Simulation summary

Formula	Symmetry	Case	Functional	Remark	Formation enthalpy [eV atom⁻¹]	experimental value
Rb2Au2I3Cl3	Fmm2	-	PET-MAD-S 1.6+D3(BJ) (machine-learned potential)	-	-1.12	-
MgMnSSe	Pmm2	-	PET-OMat-S (machine-learned potential)	not the ground state	-0.91	-
Ag3Sn	P-6m2	-	r2SCAN meta-GGA	doubtful: it includes the strain energy of another functional's geometry	0.17	Ag3Sn (Pmmn): formation enthalpy = -18.8 kJ/mol (extrapolated from measurements at 327 to 427 K, at 298 K, by electromotive force measurements)
CdSiS3	-	sheet	rev-vdW-DF2	-	-0.33	-
Cs2AuInBr6	Pmn2_1	-	DFT (PBE)	-	-1.13	-
Ba2GaTaO6	Fm-3m	-	DFT (PBEsol)	-	-2.88	-
TaNbBi2	Imm2	-	DFT (PBEsol)	-	0.35	-
Hg2SeTe	P3m1	-	PET-MAD-S 1.6 (machine-learned potential)	-	-0.22	-
InNa3Se2	Pmmm	-	r²SCAN+SOC	doubtful: it includes the strain energy of another functional's geometry	-0.74	-
GeSb2Se4	-	sheet	DFT-LDA	-	-0.17	-
Ba2HfSi2O8	P4bm	-	DFT (PBE)	-	-3.09	-
Ta2InC	P6_3/mmc	-	SCAN	doubtful: it includes the strain energy of another functional's geometry	-0.42	-
SnCd2ZnO4	P3m1	-	MACE-MPA-0 (machine-learned potential)	-	-1.19	-
TiCoIr	Imma	-	r2SCAN meta-GGA	doubtful: it includes the strain energy of another functional's geometry	-0.39	-
NaCu2	Fd-3m	-	DFT (PBEsol)	-	0.15	-
Ru2PS	Pmm2	-	DFT (PBEsol)	doubtful: it includes the strain energy of another functional's geometry	-0.20	-